{"compound": "C5H10F6N2O4Se2", "space_group": "P21/c, #14", "system": "with the lattice vectors of C5H10F6N2O4S2", "method": "DD-RSH-CAM", "calculated smallest direct gap [eV]": 8.546}
{"compound": "sphalerite-type cadmium selenide", "system": "uniaxially strained by +1.5% along [111]", "method": "DFT (r2SCAN)", "calculated smallest direct gap [eV]": 0.978, "measured": "unstrained CdSe (sphalerite, F-43m): band gap = 1.7 eV (300 K, direct)"}
{"compound": "Ag2GeS3", "space_group": "Cmc21", "system": "+1.6% biaxial strain in the (100) plane", "method": "DFT (r2SCAN)", "calculated smallest direct gap [eV]": 1.038, "measured": "unstrained Ag2GeS3 (Cmc21): smallest direct gap = 2.13 eV (powder, UV-vis diffuse reflectance)"}
{"compound": "C14H12O8S4", "space_group": "P-1, #2", "method": "rVV10", "calculated smallest direct gap [eV]": 0.751}
{"compound": "InGa2Al3As6", "space_group": "P3m1, #156", "system": "uniaxially strained by +1.6% along [11-20]", "method": "hybrid DFT (HSE06)", "calculated smallest direct gap [eV]": 1.264, "hole mass (harmonic mean over directions) [m_e]": 0.270, "energy relative to the unstrained cell [meV/atom]": 1.355, "uniaxial stress, positive in tension [GPa]": 1.528}
{"compound": "C7H6Cl4N2O2", "space_group": "Cc, #9", "system": "at 4 GPa", "method": "HSE06+D3", "calculated smallest direct gap [eV]": 3.798}
{"compound": "RbClF", "space_group": "I4/mmm, #139", "method": "M06-2X", "calculated smallest direct gap [eV]": 7.967}
{"compound": "geikielite (MgTiO3)", "space_group": "R-3", "method": "hybrid DFT (HSE06)", "calculated smallest direct gap [eV]": 5.366, "measured": "band gap = 3.7 eV (298 K)"}
{"compound": "silver bifluoride", "space_group": "P63/mmc, #194", "system": "biaxial ε∥ = +2.4%, (0001) plane", "method": "HISS", "calculated smallest direct gap [eV]": 4.661, "hole mass (harmonic mean over directions) [m_e]": 4.486, "energy relative to the unstrained cell [meV/atom]": 1.738, "mean in-plane stress, positive in tension [GPa]": 0.816}
{"compound": "KNaBeGeCl6", "space_group": "R3, #146", "system": "biaxial ε∥ = -1%, (0001) plane", "method": "hybrid DFT (HSE06)", "calculated smallest direct gap [eV]": 5.428, "energy relative to the unstrained cell [meV/atom]": 0.369, "mean in-plane stress, positive in tension [GPa]": -0.175}
{"compound": "Lu2NiZnO6", "space_group": "C2/m, #12", "method": "hybrid DFT (HSE06)", "calculated smallest direct gap [eV]": 2.766}
{"compound": "C4H8N2O3", "space_group": "P21, #4", "method": "vdW-DF3-opt1", "calculated smallest direct gap [eV]": 4.436}
{"compound": "C4Cl4S3", "space_group": "P-1, #2", "system": "at 3 GPa", "method": "GW (G0W0 from PBE)", "calculated smallest direct gap [eV]": 3.895}
{"compound": "Sb2S7", "space_group": "P-1, #2", "system": "biaxial ε∥ = -3%, (001) plane", "method": "HSE06+D3(BJ)", "calculated smallest direct gap [eV]": 1.860}
{"compound": "Xe", "space_group": "Im-3m", "system": "at 4.5 GPa", "method": "DFT-LDA", "calculated smallest direct gap [eV]": 6.244, "measured": "Xe (solid, Fm-3m) at ambient pressure: band gap = 9.32 eV (4.2 K, exciton absorption series limit)"}
{"compound": "ordered Ba0.25Ca0.75MgBiH", "space_group": "I4mm, #107", "method": "WC", "remark": "doubtful: the gap is so narrow that the bands may be crossed or inverted", "calculated smallest direct gap [eV]": 0.128}
{"compound": "BaCr2O5", "space_group": "Pmmn, #59", "system": "uniaxially strained by +4.5% along [001]", "method": "hybrid DFT (HSE06)", "calculated smallest direct gap [eV]": 2.814, "energy relative to the unstrained cell [meV/atom]": 4.607, "uniaxial stress, positive in tension [GPa]": 2.374}
{"compound": "C8H12O4", "space_group": "P-1", "system": "at 2 GPa", "method": "DD-r2SCANH", "calculated smallest direct gap [eV]": 7.181}
{"compound": "C10H6Tl2F4N4", "space_group": "C2/m", "method": "r2SCAN+D3(BJ)", "calculated smallest direct gap [eV]": 1.954}
{"compound": "TiPt2S2Se4", "space_group": "P3m1, #156", "system": "with the lattice vectors of HfPt2S2Se4", "method": "DFT-LDA", "remark": "doubtful: the gap is so narrow that the bands may be crossed or inverted", "calculated smallest direct gap [eV]": 0.066}
{"compound": "Ca2HfTiO6", "space_group": "I4/m", "system": "at 3 GPa", "method": "DFT (PBEsol)", "calculated smallest direct gap [eV]": 2.972}
{"compound": "C6H4ClAs3", "space_group": "P-1", "method": "HISS", "calculated smallest direct gap [eV]": 1.613}
{"compound": "C7H9N", "space_group": "C2/c, #15", "system": "at 1.5 GPa", "method": "PBEsol+D3", "calculated smallest direct gap [eV]": 3.782}
{"compound": "chalcopyrite magnesium silicon arsenide", "space_group": "I-42d, #122", "method": "SCAN", "calculated smallest direct gap [eV]": 1.494, "measured": "optical gap = 1.83 eV (at an unstated temperature)"}